Al3Ga2N3P2 in R3m, at 5 gigapascals
functional: DFT-r2SCAN
softest optical mode frequency at q = 0 (negative if unstable): 68.10 cm⁻¹

C15 Cr2Ta, +2% [111] uniaxial strain
functional: DFT-HSE06
mean atomic volume: 13.6 Å³/atom
measured: unstrained Cr2Ta (P63/mmc): volume 14.11 Å³/atom (diffraction)

Au2Nb3 in I4/mmm, (001) biaxial strain, ε = -1.2%
functional: DFT (LDA)
mean atomic volume: 16.9 Å³/atom
measured: unstrained Au2Nb3 (I4/mmm): volume 17.34 Å³/atom (diffraction)

Pb2Co2ScCa in P-3m1
functional: PET-OMat-S (machine-learned potential)
mean atomic volume: 21.5 Å³/atom

PbMgSnHgTe4 in P2/m
functional: DFT-HSE06
calculated band-gap energy: 0.00 eV

Ag5Pt in P-6m2
functional: DFT-PBEsol
isotropic aggregate V_S: 1.858 km/s
Θ_D (elastic): 245.8 K

Cs2MoF5 in P4/mmm
functional: DFT-PBEsol
remark: not the ground state
single-crystal elastic constant C44: 8.07 GPa
maximum local spin moment: 1.865 μ_B
isotropic Poisson ratio (VRH): 0.282
polycrystalline longitudinal sound velocity: 3.013 km/s
isotropic aggregate V_S: 1.661 km/s
Θ_D (elastic): 195.4 K

SiAs (silicon arsenide) in R-3m
functional: MS-B86bl
calculated band-gap energy: 0.80 eV
measured: SiAs (C2/m): band gap 1.45 eV (powder, diffuse reflectance)

TaPt2 in Cmcm, +1.5% uniaxial strain along [100]
functional: optB88-vdW
calculated band-gap energy: 0.00 eV

AlGa3Ca2 in Cm
functional: r2SCAN+D3(BJ)
mean atomic volume: 20.8 Å³/atom

RbIO3 in Pmn21, on the lattice of CsIO3
functional: DFT-HSE06
softest optical mode frequency at q = 0 (negative if unstable): -40.64 cm⁻¹

Cd2ZnBeS2Se2 in Pm
functional: DFT-PBEsol
static relative permittivity: 9.7

La2SeF2Cl2 in R-3m, -1.2% uniaxial strain along [1-100]
functional: DD-r2SCANH+SOC
calculated band-gap energy: 4.51 eV

TaNa3Se3S in Cm
functional: DFT-PBEsol
remark: without LO-TO splitting
highest Γ-point phonon frequency: 411 cm⁻¹

SiC (silicon carbide) in Imm2, at 8 gigapascals
functional: PET-MAD-S 1.6 (machine-learned potential)
mean atomic volume: 10.8 Å³/atom
measured: SiC (24-layer polytype, R3m) at ambient pressure: volume 10.37 Å³/atom (diffraction)

Zr2GeN in P6_3/mmc
functional: DFT-HSE06
single-crystal elastic constant C33: 287.5 GPa
single-crystal elastic constant C44: 127.1 GPa
isotropic Poisson ratio (VRH): 0.286
polycrystalline longitudinal sound velocity: 6.306 km/s
isotropic aggregate V_S: 3.450 km/s
Θ_D (elastic): 457.9 K

Al2AgTi in P4mm
functional: PBEsol+SOC
density of electronic states g(E) within roughly 0.2 eV on either side of the Fermi level: 0.510 states/eV per atom
Fermi velocity averaged over the Fermi surface: 3.903 10⁵ m/s

Mg2CaAs2 in P-3m1
functional: DFT-r2SCAN
mean atomic volume: 23.3 Å³/atom
measured: volume 23.26 Å³/atom (diffraction)

Pd2Zr3Hf in P4mm
functional: DFT-PBEsol
bulk modulus: 138 GPa

HgBeGe2As4 in I-42m
functional: PET-MAD-S 1.6 (machine-learned potential)
remark: without LO-TO splitting
highest Γ-point phonon frequency: 511 cm⁻¹

Al2PtCo in Pmc2_1
functional: DFT-HSE06
remark: doubtful: the cell's symmetry or starting geometry may have kept it from a lower structure
heat of formation: -0.54 eV atom⁻¹

InTiSc2O in P4/mmm
functional: WC
remark: doubtful: it includes the strain energy of another functional's geometry
heat of formation: -1.44 eV atom⁻¹

ZrMgP2 in R-3m
functional: DFT-PBEsol
calculated band-gap energy: 0.00 eV

AlSc2F9 in P-3m1, (0001) biaxial strain, ε_∥ = -2.4%, ε_⊥ = 0
functional: DFT-r2SCAN
nearest-neighbor distance averaged over all atoms: 1.860 Å
minimum first-shell distance around F: 1.779 Å
longest F–X distance (X = first-shell neighbor): 1.985 Å

SnGaSb in P-3m1, -1.5% [1-100] uniaxial strain
functional: DFT-PBEsol
softest optical mode frequency at q = 0 (negative if unstable): 28.79 cm⁻¹

AlSbSiSe in P3m1
functional: MACE-MPA-0+D3(BJ) (machine-learned potential)
single-crystal elastic constant C44: 8.73 GPa
isotropic Poisson ratio (VRH): 0.261

BaSiP2O8 in C2/m, -3% [010] uniaxial strain
functional: AK13
⟨ε_∞⟩: 2.600
n_avg (long-wavelength limit, mean over directions): 1.613

Tl2Ru3IrSc6 in I4mm
functional: DFT-r2SCAN
density of electronic states g(E) within roughly 0.4 eV on either side of the Fermi level: 0.383 states/eV per atom
ω_max(Γ) of the simulation cell: 321.9 cm⁻¹
mixing enthalpy with respect to P4/mmm Sc3Ru2Tl and P4/mmm Sc3Ir2Tl: -14.09 meV atom⁻¹

Ir6ZrHf2Sc3 in C2/m
functional: DFT-r2SCAN
ρ_calc: 14.08 g/cm^3
nearest-neighbor distance averaged over all atoms: 2.806 Å
lattice constant a: 8.836 Å
b-axis lattice constant: 6.989 Å
length of lattice vector c: 6.990 Å
cell angle beta (conventional cell): 108.4 degrees

BeHg4Se5 in I-4, +1% biaxial strain in the (001) plane
functional: DFT-r2SCAN
softest optical mode frequency at q = 0 (negative if unstable): 22.49 cm⁻¹

Ti2MgC in R3m
functional: MACE-MPA-0 (machine-learned potential)
arithmetic mean of the Voigt and Reuss shear moduli: 43.40 GPa
aggregate Young's modulus Y (VRH): 114.6 GPa
single-crystal elastic constant C11: 196.7 GPa
single-crystal elastic constant C12: 102.1 GPa
single-crystal elastic constant C13: 58.89 GPa
single-crystal elastic constant C33: 148.6 GPa

HgAu2GeTe4 in I-42m, -0.5% [100] uniaxial strain
functional: DFT-PBEsol
remark: without LO-TO splitting
highest Γ-point phonon frequency: 202 cm⁻¹